| crystal | symmetry | case | functional | volume [Å³ per atom] | experimental value |
|---|---|---|---|---|---|
| Al1 Mg1 Sc1 Y1 | No. 216 | - | SevenNet-0 (machine-learned potential) | 23.0 | - |
| α-PbO | - | -3% axial strain in the [001] direction | r2SCAN+rVV10 | 19.4 | unstrained PbO (P4/nmm): volume 19.68 Å³/atom (77 K, diffraction) |
| rocksalt PbSe | - | (110) in-plane biaxial strain of -1.2% | LDA | 27.1 | unstrained PbSe (Fm-3m): volume 28.67 Å³/atom (298 K, diffraction) |
| Pb3 Si5 | No. 8 | - | LDA | 25.2 | - |